formula & space group & case & measured & functional & remark & calculated energy gap [eV] \\
\hline
kesterite Cu$_2$ZnGeSe$_4$ & - & uniaxial strain ∥ [110]: -3%, transverse dimensions constant & unstrained Cu2ZnGeSe4 (I-4): band gap = 1.38 eV (powder, diffuse reflectance) & GGA-PBEsol & doubtful: the gap is so narrow that the bands may be crossed or inverted & 0.03 \\
Ga$_3$AlAs$_2$Bi$_2$ & Pm & (001) plane strained biaxially by -1% & - & GGA-PBE & - & 0.00 \\
GaAlN$_2$ & P3m1 & - & - & GGA-PBEsol & - & 2.74 \\
ScInAl$_2$N$_4$ & P2/m & - & - & GW (G0W0@PBE) & - & 3.01 \\
Ga$_5$P$_2$As$_2$Sb & Cm & (001)-plane biaxial strain: -4.5%, cell clamped out of plane & - & HSE06@PBE & - & 1.09 \\
alpha-CsSnI$_3$ & - & - & - & GGA-PBE & - & 0.50 \\
LaYO$_3$ & P3m1 & under 5 GPa & - & GW (G0W0@PBE) & - & 5.89 \\
Sn$_3$Si & P6$_3$mc & - & - & HSE & - & 0.00 \\
SrAg$_2$ZrSn$_2$ & R3m & (0001) plane strained biaxially by +1.6% & - & GGA-PBEsol & - & 0.00 \\
HfSiC$_2$ & P3m1 & - & - & GGA-PBE & - & 1.02 \\
Cs$_2$Cu$_2$Br$_5$I & Fmm2 & same cell size and shape as Cs$_2$Au$_2$Br$_5$I & - & PBE0 & - & 1.69 \\
Sn$_4$ZnSe$_5$ & I4/mmm & - & - & HSE & - & 0.40 \\